DFT results

[r2SCAN] AgNbO3 (silver niobate) (P-62m): crystal density = 5.80 g cm⁻³, energy relative to competing phases = 28 meV/atom, E_coh = 5.63 eV/atom; vs experimental value: AgNbO3 (perovskite type): density = 6.782 g/cm³ (X-ray cell volume)
[G0W0 from r2SCAN, before the exciton] K2PtCl6-type rubidium hexachlorozirconate: calculated QP gap Eg (G₀W₀, no e–h interaction) = 6.54 eV
[r2SCAN] MgTiN2 (R-3m): crystal density = 4.26 g cm⁻³, E_coh = 5.56 eV/atom
[HSE06] Tl2Hg3Se3S (Cc): calculated bandgap = 1.87 eV
[r2SCAN] KRh2As2 (I4/mmm): E_f = -0.71 eV/atom
[r2SCAN] Cs2HgMnCl6 (P4/mbm): calculated direct gap Eg^dir = 1.25 eV
[a learned potential (on structures that it relaxed and DFT didn't)] Na5InO4 (Pmmn), ion: Na, by: vacancy, directions: 1: Na vacancy migration barrier from a machine-learned potential = 0.21 eV
[r2SCAN+rVV10] K2PdC2 (P-3m1): calculated bandgap = 1.55 eV; vs experimental value: optical gap = 2.55 eV (at the absorption edge's inflection point, at an unstated temperature, by diffuse reflectance, on a powder)
[HSE06] LiTlCl4 (P-42c): calculated direct gap Eg^dir = 3.81 eV, crystal density = 3.14 g cm⁻³, energy relative to competing phases = 5 meV/atom
[r2SCAN] Li4Mn2Sb3 (Cmc21): E_f = -0.48 eV/atom
[r2SCAN] GaOsO4 (P-421m): net spin moment = 0.00 μB/atom
[r2SCAN+rVV10] NaCaBr3 (R-3): net spin moment = 0.00 μB/atom